Zr6MoRh in I4/mmm was studied in PBEsol, where its volume equals 19.7 Å³/atom. Within r2SCAN+rVV10, a Zn substitutional on Ni in L12 Ni3Si (site fraction 1/24) is found to have a substitution energy of 0.41 eV. Within DD-RSH-CAM, Mo substituting for Mg in MgCu2SiS4 in Pmn21 (1 in 4) is found to have a calculated widest gap near the Fermi level of 1.929 eV, a calculated gap between filled and empty levels of 1.929 eV, a net spin moment of the cell of 2 μB and a largest spin moment on one atom of 1.391 μB. In experiments on undoped MgCu2SiS4 (Pmn21), the band gap is 3.2 eV (powder, UV/Vis/NIR diffuse reflectance). Within PBEsol, a (010) slab of Cs4RuO4 (ca. 13 Å thick, in the ordered crystal's own setting) is found to have a largest spin moment on one atom of 1.077 μB. Ru3PtAl4 in R-3m was studied in r²SCAN, where its density of states within about 0.4 eV of the Fermi level equals 0.369 states/eV per atom. the TaCo4Al5(101) surface in P4/mmm (t_film = 8.3 Å) was studied in r2SCAN-L (remark: doubtful: it includes the strain energy of another functional's geometry), where its surface energy equals 2.75 J/m2. the NbW2(10-10) surface in P-3m1 (t_film = 3.9 Å) was studied in PBEsol, where its density of states within about 0.2 eV of the Fermi level equals 1.063 states/eV per atom. The (100) surface of BaCuAs in I41md (6.6 Å film) was studied in optPBE-vdW (remark: doubtful: it includes the strain energy of another functional's geometry), where its surface energy equals 0.96 J/m2. Within r2SCAN+SOC, ScAuIn in P-62m (remark: doubtful: it includes the strain energy of another functional's geometry) is found to have a formation energy of -0.78 eV/atom. Within HSE06, the Sc3CoIn(10-10) surface in P6_3/mmc (t_film = 5.9 Å) is found to have a calculated band gap of 0.00 eV. Within HISS, the Yb3Co(100) surface in Pnma (t_film = 7.1 Å) is found to have a density of states within about 0.2 eV of the Fermi level of 0.530 states/eV per atom. Mg3SSe2 in Immm was studied in PBEsol, where its formation energy equals -1.33 eV/atom. Ga2Al8P4SbAs5 in C2 was studied in r²SCAN, where its mean electron effective mass equals 0.39 m_e. the AgBiSF2(100) surface in Cmcm (t_film = 7.6 Å) was studied in WC, where its ionization energy equals 6.18 eV. A neutral Pu vacancy defect (next to 6 S) in Pu4SeS3 in Pm-3m (calculated in a cell of 32 atoms) was studied in PBEsol, where its mean outward shift of the defect site's first shell of neighbours equals 0.048 Å and its largest shift of a host atom equals 0.048 Å. The (110) surface of Ti2Cr2C3 in C2/m (11.3 Å film) was studied in r²SCAN, where its work function equals 2.95 eV. A Si substitutional on Ga in Pt3GaO8 in R-3m (site fraction 1/4) was studied in LDA, where its density of states within about 0.4 eV of the Fermi level equals 0.529 states/eV per atom. Ga2SiGeO6 in P31m was studied in MACE-MPA-0 (machine-learned potential), where its transverse speed of sound in a polycrystal equals 3.603 km/s and its elastic Debye temperature equals 515.0 K. Fr4HfTe4 in Fmm2 was studied in PET-MAD-S 1.6 (machine-learned potential), where its volume equals 52.9 Å³/atom. Within r²SCAN, the Sc5ZrRh6(010) surface in Cmmm (t_film = 6.7 Å) is found to have a mean distance to the nearest neighbour of 2.733 Å, a distance between the film's outermost nuclei of 4.739 Å and a shortest distance between two atoms of 2.666 Å. A neutral N vacancy defect (site 3 of 6) in Cr3NbTi2N6 in P3m1 (48-atom supercell, elemental reference states) was studied in SOGGA (remark: doubtful: it includes the strain energy of another functional's geometry), where its formation energy equals 2.26 eV. Within vdW-DF-cx, neutral Ba on the Cu site in Ba3Cu3Si2 in R-3m (calculated in a cell of 32 atoms) is found to have a density of states within about 0.4 eV of the Fermi level of 0.501 states/eV per atom. Within LDA, an atomically thin sheet of Re2SSe2Te in P-1 (1L nanosheet) is found to have an electron affinity of 4.11 eV. Within rev-vdW-DF2, a sheet of NbSe2I2 in C2/m (2 layers) is found to have an electron affinity of 4.35 eV.